Simulation summary

vdW-DF-cx run on Pd4Cd3Al in I4/mmm finished: cell volume per atom = 16.1 Å³ per atom
MACE-MPA-0 (machine-learned potential) run on orthorhombic ScIn2S4 in Imma, #74 finished: cell volume per atom = 23.7 Å³ per atom
rigid-ion Morse (force field) run on inverse spinel Mg2TiO4 in Imma, #74, -1.5% biaxial strain in the (010) plane finished: cell volume per atom = 10.8 Å³ per atom
PBEsol run on trigonal CoCu3Al6 in P3m1, #156 finished: cell volume per atom = 14.2 Å³ per atom
TM run on cubic perovskite SrNbO3 in Pm-3m, #221, +0.8% biaxial strain in the (111) plane finished: cell volume per atom = 13.3 Å³ per atom; vs measured: unstrained SrNbO3 (Pnma): volume 13.07 Å³/atom (diffraction)
PET-OMAD-S (machine-learned potential) run on tetragonal La2Pt2CuAuZn4 in P-4m2, #115, +2.25% uniaxial strain along [110] finished: cell volume per atom = 18.9 Å³ per atom
rVV10 run on trigonal TiSn2NbSe8 in P3m1, #156 finished: cell volume per atom = 25.0 Å³ per atom
PET-OMAD-S (machine-learned potential) run on monoclinic PbSn5S6 in C2/m, #12 finished: cell volume per atom = 24.0 Å³ per atom
HSE06 run on orthorhombic LiMgLa2Ru2Si4 in C222, #21, +3% biaxial strain in the (001) plane finished: cell volume per atom = 18.8 Å³ per atom
PET-MAD-S 1.6 (machine-learned potential) run on tetragonal Rh3IrAl4 in P4/mmm, #123, at 5 GPa finished: cell volume per atom = 13.0 Å³ per atom
N12 run on hexagonal SrOs2O6 in P63/mcm, #193 finished: cell volume per atom = 13.9 Å³ per atom
PBEsol run on trigonal Y2Pt3PdAl2 in P3m1, #156, -1.5% uniaxial strain along [0001] finished: cell volume per atom = 18.1 Å³ per atom
r2SCAN run on rhombohedral Au2AgIn2Sn in R3m, #160, -3.6% biaxial strain in the (0001) plane finished: cell volume per atom = 22.5 Å³ per atom
PBEsol run on cubic LiZrRhPb in F-43m, #216 finished: cell volume per atom = 17.0 Å³ per atom
r2SCAN run on Mg3Zn4STe6 in R3m finished: cell volume per atom = 29.1 Å³ per atom
HSE06+D3 run on n-butane (C4H10), -3.6% biaxial strain in the (001) plane (remark: doubtful: two programs disagree under rVV10) finished: cell volume per atom = 7.4 Å³ per atom
SevenNet-0 (machine-learned potential) run on trigonal ordered PbCd3S3.5Se0.5 in P3m1, #156 finished: cell volume per atom = 28.7 Å³ per atom
LDA run on Ag7Cu in Fm-3m finished: cell volume per atom = 15.6 Å³ per atom
HSE06 run on orthorhombic K2CuC2O6 in Fdd2, #43, at 6 GPa finished: cell volume per atom = 12.4 Å³ per atom; vs measured: K2CuC2O6 (Fdd2) at ambient pressure: volume 14.11 Å³/atom (diffraction)
AM05 run on tetragonal Pt2Ag3 in I4/mmm, #139 finished: cell volume per atom = 15.9 Å³ per atom
PBEsol run on orthorhombic ordered HgSe0.125Te0.875 in Pmm2, #25 finished: cell volume per atom = 33.8 Å³ per atom
MACE-MPA-0 (machine-learned potential) run on cubic ScPtAgAl in F-43m, #216 finished: cell volume per atom = 17.0 Å³ per atom
HSE06 run on rhombohedral TaMo2C2 in R-3m, #166 finished: cell volume per atom = 11.8 Å³ per atom
HSE06 run on monoclinic Sb2AsTe in C2/m, #12 finished: cell volume per atom = 27.4 Å³ per atom
PBEsol run on tetragonal MnNi6Hg in P4/mmm, #123 finished: cell volume per atom = 11.7 Å³ per atom
TM run on rhombohedral ordered Mg0.25Hg0.75S in R3m, #160, +2% uniaxial strain along [1-100] finished: cell volume per atom = 25.1 Å³ per atom
HSE06 run on trigonal TaNb2MoCo8 in P3m1, #156, at 2.5 GPa (remark: doubtful) finished: cell volume per atom = 13.1 Å³ per atom
GFN1-xTB (tight binding) run on hexagonal WMo2Se6 in P-6m2, #187, +3% biaxial strain in the (0001) plane (remark: doubtful: it relaxed to a cell whose proportions differ from the given one's by over 8%) finished: cell volume per atom = 21.1 Å³ per atom
PBEsol run on La2FeIr4Si3 in P-4m2 (remark: not the ground state) finished: cell volume per atom = 17.2 Å³ per atom
MACE-MPA-0 (machine-learned potential) run on monoclinic Fe3Cu5 in P2/m, #10 finished: cell volume per atom = 12.1 Å³ per atom
SevenNet-l3i5 (machine-learned potential) run on rhombohedral Ge7S2SeTe4 in R3m, #160, +1.6% biaxial strain in the (0001) plane finished: cell volume per atom = 25.8 Å³ per atom
PET-OMAD-S (machine-learned potential) run on orthorhombic SO2 in Fdd2, #43 finished: cell volume per atom = 22.3 Å³ per atom; vs measured: SO2 (Aea2): volume 18.45 Å³/atom (143 K, diffraction)